Computed values

At the OFR2 level, Ca2RhCuGa (space group Imm2) (at 2 GPa) shows a mean atomic volume of 19.5 Å³ per atom. According to GGA-PBEsol, Au3In (space group Pm-3m) has a C44 of 23.06 GPa, a ν (Hill average) of 0.438, a longitudinal sound velocity vl (polycrystalline) of 3.189 km s⁻¹, a speed of sound (shear waves, polycrystal) of 1.057 km s⁻¹ and an elastic-constant Debye temperature TD of 136.8 K. According to rSCAN, Se3TaTeW (space group P3m1) (+3% biaxial strain in the (0001) plane) has a density of states within about 0.2 eV of the Fermi energy of 0.465 states/eV per atom. At the CAM-B3LYP level, Br4HfI2Rb2 (space group C2/m) shows a mean atomic volume of 41.1 Å³ per atom. At the sX-LDA level, orthorhombic Sb2Se3 (-3% biaxial strain in the (010) plane, other dimensions held) shows a theoretical electronic band gap of 1.07 eV. When unstrained Sb2Se3 (orthorhombic, Pnma) is measured, the band gap is 1.2 eV. At the LDA level, Ni2CuAl4 (space group I4/mmm) shows a formation energy of -0.45 eV per atom. According to r²SCAN, MoFe3Si2 (molybdenum iron silicide) (space group P4/mmm) has a mean atomic volume of 11.0 Å³ per atom. According to SCAN, AsB4N3 (space group P3m1) has a density of states within about 0.2 eV of the Fermi energy of 0.164 states/eV per atom. At the r²SCAN level, intermetallic TaCo4Al5 (space group P4/mmm) shows a theoretical electronic band gap of 0.00 eV. At the vdW-DF-C09 level, HfSe2Br2 (space group C2/m) shows a formation energy of -1.40 eV per atom. According to GGA-PBEsol, ScZrTi2Sb2 (scandium zirconium titanium antimonide) (space group I4mm) has a wavenumber of the lowest-lying optical phonon at the Brillouin zone centre (negative if imaginary) of 97.75 cm^-1. At the GGA-PBEsol level, VHfCN (space group I41md) shows a mean atomic volume of 10.3 Å³ per atom. According to MACE-MPA-0+D3(BJ) (machine-learned potential), Al2Se2S (space group Cm) has a wavenumber of the lowest-lying optical phonon at the Brillouin zone centre (negative if imaginary) of 53.43 cm^-1. According to GGA-PBEsol, Ga3AlN2Sb2 (space group R3m) has a density of states within about 0.2 eV of the Fermi energy of 0.390 states/eV per atom, a Hill-averaged shear modulus GH of 11.82 GPa, an isotropic Young's modulus in the Voigt–Reuss–Hill (VRH) scheme of 33.20 GPa, a C11 of 64.71 GPa, a C12 of 38.08 GPa and a C13 of 65.13 GPa. At the GGA-PBEsol level, NiPt (space group C2/m) shows a density of states within about 0.4 eV of the Fermi energy of 1.409 states/eV per atom, a DOS spin polarization near EF of -50.23 % and a maximum site-projected spin moment of 0.781 μ_B. In experiments on Ni0.5Pt0.5 (alloy, Fm-3m), the ordered moment is 0.28 μB (for Ni, magnetic diffuse neutron scattering). According to GGA-PBEsol, BeZn3Se4 (space group I-42m) has a formation energy of -0.69 eV per atom. At the rVV10 level, In5BiS2Se2Te5 (space group Cm) shows a formation energy of -0.35 eV per atom. At the PET-MAD-S 1.6 (machine-learned potential) level, Al3BSb4 (space group R3m) shows a wavenumber of the lowest-lying optical phonon at the Brillouin zone centre (negative if imaginary) of 43.31 cm^-1. At the SevenNet-l3i5 (machine-learned potential) level, Al2SeTe (space group C2) shows a formation energy of -0.27 eV per atom. At the LDA level, antiperovskite Sr3SnO (space group Pm-3m) (+1.2% biaxial strain in the (001) plane) shows a mean atomic volume of 26.1 Å³ per atom. At the GGA-PBEsol level, Mg2Cd3ZnTe6 (magnesium cadmium zinc telluride) (space group P-4m2) (remark: doubtful) shows a total (electronic + ionic) dielectric constant of 10.3. According to PET-MAD-S 1.6 (machine-learned potential), PbNb2O6 (space group C2/m) has a mean atomic volume of 14.9 Å³ per atom. Measurements on PbNb2O6 (R3m) find a volume of 13.62 Å³/atom (diffraction). At the SevenNet-0 (machine-learned potential) level, intermetallic Ni3Ag (space group Pm-3m) shows a mean atomic volume of 12.6 Å³ per atom. At the HSE level, ClCsI2 (space group R-3m) shows a theoretical electronic band gap of 2.37 eV. At the r²SCAN level, VAs (vanadium arsenide) (space group I4_1md) (remark: without LO-TO splitting) shows a maximum zone-center phonon frequency (no LO-TO splitting) of 298 cm^-1. According to r²SCAN, GeSi9 (space group R3m) has a mean atomic volume of 20.4 Å³ per atom. According to HISS, intermetallic SrCa2LaIr (space group P4/mmm) has a density of states within about 0.2 eV of the Fermi energy of 0.625 states/eV per atom. According to PET-OMat-S (machine-learned potential), Be3ZnSe3Te (space group Pm) has a bulk modulus B of 62 GPa. According to MACE-MPA-0 (machine-learned potential), CaAgZn2Al (space group Imm2) has a mean atomic volume of 20.2 Å³ per atom. At the MS-B86bl level, MgCd2ZnTe4 (magnesium cadmium zinc telluride) (space group I-4) shows a formation energy of -0.56 eV per atom. According to GGA-PBEsol, Cu3PS4 (space group I-42m) has a formation energy of -0.33 eV per atom. At the MS1 level, AlS6Sb2Sc (space group R3m) shows a theoretical direct gap Eg,dir of 1.288 eV.